orthorhombic Mg4Ta5C8 [Immm, no. 71]
functional: DFT-r2SCAN
V/N: 12 Å³ per atom

tetragonal YNi3Ge3 [P4/nmm, no. 129], (001) surface
functional: DFT-r2SCAN
adsorption energy of intact H2O (r²SCAN): -0.14 eV

rhombohedral ordered GeTe0.75Se0.25 [R3m, no. 160]
functional: r2SCAN+rVV10
shear modulus G: 26 GPa
Young modulus: 64 GPa

rhombohedral TlBO2 (thallium metaborate) [R-3c, no. 167]
functional: DFT-r2SCAN
computed direct gap E_g^dir: 3.33 eV

cubic AuBeAl [F-43m, no. 216]
functional: DFT-r2SCAN
theoretical density: 8.02 g cm⁻³
atomization energy per atom: 3.77 eV atom⁻¹
density of states at the Fermi level: 0.34 per eV per atom

orthorhombic CsNaCuTaTe2Se2 [Ama2, no. 40]
functional: r2SCAN+rVV10
magnetic moment per atom: 0.0 Bohr magnetons per atom

monoclinic Ti5O2 [C2/c, no. 15]
functional: DFT-r2SCAN
V/N: 13 Å³ per atom

tetragonal YWPd6 [P4/mmm, no. 123]
functional: DFT-r2SCAN
maximum local magnetic moment: 0.82 μ_B
spontaneous magnetization: 0.11 T
absolute value of the spin polarization at E_F: 82 %
E(lowest non-FM order) − E(FM): 8 meV per magnetic atom

CsZr12Si12Te7Se5I [Amm2]
functional: r2SCAN+rVV10
elongation of the equilibrium morphology: 1
Wulff shape flatness: 7.72
area fraction of the dominant facet family in the Wulff shape: 79 %
mean specific surface energy of the Wulff polyhedron: 0.39 J/m2
5 nm particle formation energy: -0.951 eV atom⁻¹
particle sphericity from the Wulff construction: 0.51

rutile palladium(II) fluoride
functional: DFT-HSE06
magnetic moment per atom: 0.0 Bohr magnetons per atom

tetragonal MnFe3N4 [P-4m2, no. 115]
functional: DFT-r2SCAN
V/N: 11 Å³ per atom

monoclinic AuSbTeO6 [C2, no. 5]
functional: DFT-r2SCAN
E_f: -0.9 eV atom⁻¹

rhombohedral NaBi2Te4 [R-3m, no. 166]
functional: r2SCAN+rVV10
E_f: -0.4 eV atom⁻¹

Y2Zr4O11 [Cm], O vacancy
functional: the study of a defect (r2SCAN, against HSE06's band edges)
energy to form one oxygen vacancy in the most reducing (O-poor) limit, with the Fermi level at the centre of the band gap: -1.72 eV

monoclinic K3Sc7Zr3S15 [Cm, no. 8]
functional: DFT-r2SCAN
theoretical density: 3.10 g cm⁻³
formation energy with respect to competing phases: 53 meV atom⁻¹
atomization energy per atom: 5.30 eV atom⁻¹
density of states at the Fermi level: 0.25 per eV per atom

hexagonal TlTaWMoSe6 [P-6, no. 174]
functional: DFT-HSE06
computed direct gap E_g^dir: 1.44 eV
computed band-gap energy (incl. SOC): 0.97 eV

CaDy2O4 [Fd-3m], (100) surface, against: CdTe
functional: HSE06, as a correction to r2SCAN+rVV10
remark: 4f levels left out
HSE06 ionisation potential (IP): 5.95 eV
E_vac − E_C (HSE06): 0.28 eV

monoclinic Sr2(O2)(OH)2 [C2/m, no. 12]
functional: DFT-r2SCAN
theoretical density: 3.64 g cm⁻³
formation energy with respect to competing phases: 19 meV atom⁻¹
atomization energy per atom: 4.45 eV atom⁻¹

tetragonal Mg2AsCl [I-42d, no. 122], (100) surface
functional: r2SCAN+rVV10
surface energy: 0.6 J/m2

GaGeIr2O8 [Immm], (100) surface
functional: DFT-r2SCAN
surface energy: 0.9 J/m2

trigonal GaSCl [P3m1, no. 156], (0001) surface
functional: r2SCAN+D4
surface energy: 0.2 J/m2

brannerite-type magnesium metavanadate, (11-2) surface
functional: r2SCAN+rVV10
surface energy: 1.1 J/m2

cubic Er2Sn2O7 (erbium stannate) [Fd-3m, no. 227]
functional: DFT-r2SCAN
bulk elastic modulus: 193 GPa
experimental value: bulk modulus 193 GPa (polycrystal, ultrasonic resonance)

monoclinic Co35BO35N [Pm, no. 6]
functional: r2SCAN+U
magnetic moment per atom: 0.0 Bohr magnetons per atom